Simulation summary

## tetragonal YOTeI (P4/nmm, #129)
r2SCAN+rVV10 results
lowest principal plasma energy: 0.02 eV
solar absorptivity of a planar surface: 67 %
−ε1/ε2 at 1550 nm: 4.94
reflectivity at 1550 nm: 67 %
absolute reflectance anisotropy between polarizations at 1550 nm: 79 points

## tetragonal NaInTe2 (I4/mcm, #140)
r2SCAN+rVV10 results
computed lowest direct bandgap: 1.11 eV

## Ti2Ta2Cu3 (P6/mmm)
anisotropic Eliashberg theory in PBEsol results
superconducting transition temperature from anisotropic Eliashberg theory: 3.0 K

## monoclinic AcSb2O4I (C2/m, #12)
r2SCAN+rVV10 results
magnetization M: 0.00 μB per atom

## orthorhombic CsPdTlAs2 (Cmcm, #63), gap: HSE06, wavelength: 589, thickness: 500
r2SCAN+rVV10 with independent particles and HSE06's gap results
remark: on HSE06's gap
linear absorption coefficient at a wavelength of 589 nm: 44.03 per μm
maximum theoretical power conversion efficiency (PCE) of a solar absorber layer 500 nm thick: 23.8 %

## rutile magnesium fluoride
r2SCAN results
r2SCAN anisotropy ratio (max/min) of the lattice thermal conductivity κL at room temperature: 1.6
r2SCAN phonon thermal conductivity κph in the direction of poorest heat conduction at room temperature: 18.67 W m⁻¹ K⁻¹
mean relative phonon linewidth at room temperature (BTE, r2SCAN): 1.2 %
r2SCAN Boltzmann-transport lattice thermal conductivity κl along the best-conducting direction at room temperature: 29.60 W m⁻¹ K⁻¹
mean free path above which phonons carry half of the heat at room temperature (Boltzmann transport, r²SCAN): 15.7 nm
lattice contribution to the thermal conductivity at room temperature (directional average, single isotope per element, r2SCAN + BTE): 22.66 W m⁻¹ K⁻¹

## rhombohedral KTa3S6 (R32, #155)
r2SCAN+rVV10 results
formation enthalpy: -1.37 eV/atom

## beta-cuprous iodide (P-3m1, #164)
HSE06+D3 results
formation enthalpy: -0.26 eV/atom
experiment: CuI (F-43m): formation enthalpy -67.9 kJ/mol (298.15 K)

## In2Sn17 (R3)
r2SCAN+rVV10 results
mass density: 5.65 g/cm³
energy relative to the most stable decomposition products: 30 meV/atom
cohesive energy (E_coh): 3.35 eV/atom
density of states at the Fermi level: 0.26 per eV per atom

## NiCr2Se4 (C2/m)
r2SCAN results
computed lowest direct bandgap: 0.37 eV

## Ti2Ga4Te (P4/nmm)
r2SCAN+rVV10 results
formation enthalpy: -0.50 eV/atom

## hexagonal SrPt9Sb2P3 (P6_3/mmc, #194)
r2SCAN results
mass density: 12.79 g/cm³
energy relative to the most stable decomposition products: 89 meV/atom
cohesive energy (E_coh): 5.11 eV/atom
density of states at the Fermi level: 0.34 per eV per atom

## trigonal Ni2In3 (P-3m1, #164)
a learned potential, Reuss's bound at 300 K, on a structure that the potential relaxed and DFT didn't results
Reuss bulk modulus at room temperature from a machine-learning interatomic potential: 102 GPa

## InTe (P63/mmc)
r2SCAN+rVV10 with independent particles and HSE06's gap, where absorption reaches 1 per μm results
threshold energy hν for an absorption coefficient of 1 per micron: 1.20 eV

## α-selenium monobromide
r2SCAN+rVV10 results
mean atomic volume: 32.0 Å^3/atom
experiment: volume 31.48 Å³/atom (diffraction)

## HfNCl (R-3m)
r2SCAN+D4 results
computed lowest direct bandgap: 2.88 eV
experiment: smallest direct gap 4.0 eV (powder, optical spectroscopy)